Simulation summary

r2SCAN run on calcium hypophosphite (C2/c) finished: volume per atom = 12.8 Å3/atom
r2SCAN run on Be3N2 (Ia-3) finished: volume per atom = 6.7 Å3/atom; vs observed: volume 6.75 Å³/atom (diffraction)
r2SCAN run on AgYTe2 (Pnma) finished: volume per atom = 31.1 Å3/atom
r2SCAN run on Ca3Y3Pd7 (R3) finished: volume per atom = 21.9 Å3/atom
PBE run on antiperovskite InLa3C finished: volume per atom = 28.9 Å3/atom
r2SCAN run on antiperovskite Ca3SnO (Pm-3m) finished: volume per atom = 22.4 Å3/atom; vs observed: volume 22.59 Å³/atom (diffraction)
r2SCAN run on PrKO2 (R-3m) finished: volume per atom = 18.1 Å3/atom; vs observed: volume 17.83 Å³/atom (diffraction)
r2SCAN run on LaCuGa3 (I4mm) finished: volume per atom = 19.1 Å3/atom; vs observed: volume 19.17 Å³/atom (293 K, diffraction)
r²SCAN+rVV10 run on LuCuOSe (P4/nmm) finished: volume per atom = 15.6 Å3/atom
LDA run on GaCuLaGe2 (I4mm) finished: volume per atom = 18.4 Å3/atom
r2SCAN run on LuPS (Pnma) finished: volume per atom = 18.4 Å3/atom
PBE run on La4CsSb2 (P4/mmm) finished: volume per atom = 40.9 Å3/atom
r²SCAN+rVV10 run on Ba8Ge8H3 (Cmm2) finished: volume per atom = 27.8 Å3/atom
PBE0 run on scandium aluminate perovskite finished: volume per atom = 9.2 Å3/atom; vs observed: volume 9.30 Å³/atom (283 K, diffraction)
r²SCAN+rVV10 run on half-Heusler BiPdLa finished: volume per atom = 27.2 Å3/atom
r2SCAN run on Cu5Gd (F-43m) finished: volume per atom = 14.3 Å3/atom; vs observed: Cu5Gd (P6/mmm): volume 15.02 Å³/atom (diffraction)
PBE run on NiNdSb (P63/mmc) finished: volume per atom = 22.9 Å3/atom
r²SCAN+rVV10 run on Nb4Hg2C3 (P-3m1) finished: volume per atom = 14.2 Å3/atom
HSE06+D3 run on tungsten difluoride dioxide (Fmm2) finished: volume per atom = 12.8 Å3/atom
r2SCAN run on Th5O6Se4 (I4/mmm) finished: volume per atom = 18.3 Å3/atom
r2SCAN run on K3W2Co4As6 (I-4m2) finished: volume per atom = 20.5 Å3/atom
vdW-DF3-opt2 run on CsSbO3 (R-3) finished: volume per atom = 18.8 Å3/atom
r2SCAN run on HfSnO4 (Pnc2) finished: volume per atom = 12.1 Å3/atom
r2SCAN run on Ba2Si5N8 (Pmn21) finished: volume per atom = 12.6 Å3/atom